First-principles data

With vdW-DF-cx, we obtain for YAgW2O8 in C2/m an average volume per atom of 12.6 Å³/atom.
Calculations on the SrAl4(100) surface in I4/mmm (8.8 Å thick layer) with r²SCAN+D4 yield an E_vac − EF of 3.75 eV. In the lab, SrAl4 (body-centred tetragonal, I4/mmm) shows a work function of 3.05 eV (film, (001) face, UPS secondary electron cutoff).
With SevenNet-l3i5 (machine-learned potential), we obtain for TeMoO6 in P4cc an average volume per atom of 13.7 Å³/atom.
With vdW-DF2, we obtain for Ti replacing Sc (Ti_Sc) (site 1 of 2) in Sc2PbSnO6 in R3 (1/6 substitution) (remark: doubtful: it includes the strain energy of another functional's geometry) a substitution energy E_sub of 1.16 eV.